First-principles data

crystal  symmetry  functional  calculated maximum bandgap in the neighbourhood of the Fermi energy [eV]  calculated energy of the lowest unoccupied state relative to the highest occupied state [eV]  experiment
InScZnO4  R3m, #160  HSEsol  3.557  3.557  -
α-AgGaO2  R-3m  GGA-PBEsol  0.653  0.653  band gap 2.5 eV (3-layer polytype, powder, diffuse reflectance)
corundum-type In2O3  R-3c  PBE0  3.447  3.447  band gap 3.0 eV (corundum type, approximate)
SiGe5N8  Pm  TPSS  2.679  2.679  -